BiZrBaNaO6 (space group P4/nmm, #129), -1% uniaxial strain along [110] by DFT-PBE (remark: doubtful) → mh* (harmonic average over directions) 1.463 mₑ
ZrWSi2 (space group Pmc2_1, #26) by MACE-MPA-0 (machine-learned potential) (remark: without LO-TO splitting) → maximum zone-center phonon frequency (no LO-TO splitting) 375 1/cm
PtCo3SiGe (space group Pm, #6), on the lattice of Co3NiSiGe by DFT-r2SCAN → total magnetic moment per atom 0.38 μB/atom
CV2 (space group P-3m1, #164) by DFT-PBEsol → mean density of states in a window of roughly ±0.2 eV centred on EF 0.538 states/eV per atom, mean magnitude of the group velocity on the Fermi surface 2.162 10⁵ m/s, isotropic shear modulus μ (Hill approximation) 91.82 GPa, Young's modulus (Voigt–Reuss–Hill average) 243.8 GPa, C11 467.0 GPa, C12 139.5 GPa
GeSi2N4 (space group P2_1/m, #11), +1.6% uniaxial strain along [010], other dimensions held by PET-OMat-S+D3(BJ) (machine-learned potential) → E_strain 4.102 meV atom⁻¹, uniaxial stress σ (positive in tension) 7.301 GPa
MoS2, sheet by DFT-PBEsol (remark: without LO-TO splitting) → maximum zone-center phonon frequency (no LO-TO splitting) 473 1/cm
ordered Sn0.375Ge0.625 (space group P3m1, #156), +1% uniaxial strain along [1-100] by DFT-PBE → theoretical E_gap 0.00 eV
Pt3Zr2S2Se8 (space group P-3m1, #164) by DFT (LDA) → mean density of states in a window of roughly ±0.4 eV centred on EF 0.209 states/eV per atom
Sn2Ir2Ho (space group I4/mmm, #139) by DFT-PBEsol → volume 20.9 A^3/atom
SnP2 (space group Pa-3, #205) by MACE-MPA-0 (machine-learned potential) → B0 57 GPa
rock-salt VC (space group Fm-3m, #225) by rSCAN → formation energy -0.57 eV per atom; vs lab value: formation enthalpy = -100.9 kJ/mol (NaCl type)
MgZnSe2 (space group R-3m), -1% uniaxial strain along [0001] by DFT-PBEsol (remark: without LO-TO splitting) → maximum zone-center phonon frequency (no LO-TO splitting) 274 1/cm
CSi7 (space group Amm2, #38), +1.2% biaxial strain in the (100) plane by DFT-PBEsol → mean density of states in a window of roughly ±0.2 eV centred on EF 0.112 states/eV per atom, E_strain 3.344 meV atom⁻¹, ⟨σ∥⟩ (tension positive) 2.613 GPa
TiSiO4 (space group P2), +1.6% uniaxial strain along [010] by revPBE → theoretical E_gap 4.02 eV
ordered Ga0.25Al0.75As (space group Amm2, #38), -1.5% uniaxial strain along [100] by r2SCAN+D3(BJ)-ATM → theoretical direct band gap 1.554 eV; vs lab value: unstrained Ga0.25Al0.75As (alloy, F-43m): smallest direct gap = 2.42 eV (300 K, Schottky barrier photoresponse)
Mo3W2Nb (space group Cmm2, #35), +1.5% biaxial strain in the (010) plane by DFT-r2SCAN → cell length a 3.225 angstrom, cell parameter along the b axis 4.446 angstrom, c lattice constant 13.71 angstrom, mass density 12.64 g/cm³, average nearest-neighbor distance ⟨dNN⟩ 2.746 angstrom, shortest Mo–X distance (X in the first shell) 2.746 angstrom
TiWO4 (space group Pnc2, #30) by DFT-r2SCAN → mean density of states in a window of roughly ±0.4 eV centred on EF 0.634 states/eV per atom
SnSiO4 (space group R-3m) by PW91 (remark: doubtful: it includes the strain energy of another functional's geometry) → formation energy -1.84 eV per atom
AlGaY2N4 (space group P2/m, #10) by DFT-r2SCAN → lowest zone-center optical phonon frequency (negative if imaginary) 48.45 1/cm
Mg17La2Co4 (space group I-42m) by DFT-PBE → formation energy -0.03 eV per atom
Hf2YLaO7 (space group Imma, #74), +0.5% biaxial strain in the (100) plane by DFT-PBEsol → longest center-to-vertex distance in the O coordination polyhedron 2.357 angstrom, relative change in the (100) interplanar spacing -0.385 %
M'-TaGdO4, +4.5% biaxial strain in the (100) plane, other dimensions held by DFT-PBEsol → total magnetic moment per atom 1.17 μB/atom; vs lab value: unstrained TaGdO4 (C2/c): saturation moment per atom = 1.147 μB (powder, saturating magnetisation at 2 K and 9 T)
HfNbTi2O8 (space group Cm), +1.5% biaxial strain in the (001) plane by DFT-PBE → volume 13.6 A^3/atom
Mn2LiNaO4 (space group Pmm2, #25) by DFT-PBEsol → cell length a 2.829 angstrom, cell parameter along the b axis 4.740 angstrom, c lattice constant 6.040 angstrom, mass density 4.178 g/cm³, average nearest-neighbor distance ⟨dNN⟩ 1.988 angstrom
KNa2S3 (space group Amm2, #38) by DFT-PBE → mh* (harmonic average over directions) 1.458 mₑ
GaAl4PAs4 (space group R3m), +2% biaxial strain in the (0001) plane, other dimensions held by DFT-r2SCAN (remark: without LO-TO splitting) → maximum zone-center phonon frequency (no LO-TO splitting) 428 1/cm
B2NAs (space group P-4m2, #115), +0.5% biaxial strain in the (110) plane by DFT-HSE06 → theoretical direct band gap 0.911 eV
ZnPdMn2 (space group P4/mmm, #123) by PET-OMat-S (machine-learned potential) (remark: not the ground state) → formation energy -0.07 eV per atom
NiFe (space group R-3m, #166) by DFT-PBE → total magnetic moment per atom 1.58 μB/atom; vs lab value: Fe0.5Ni0.5 (alloy, Fm-3m): saturation moment per atom = 1.65 μB (magnetisation)
SnS2, sheet by DFT-PBEsol → ionization energy 6.03 eV
Ag6TeSe5 (space group P3m1, #156), +1.5% uniaxial strain along [0001] by PET-OMat-S (machine-learned potential) → volume 27.1 A^3/atom
InCu2Au (space group F-43m, #216) by r2SCAN+rVV10 → mean density of states in a window of roughly ±0.2 eV centred on EF 0.260 states/eV per atom, mean magnitude of the group velocity on the Fermi surface 13.22 10⁵ m/s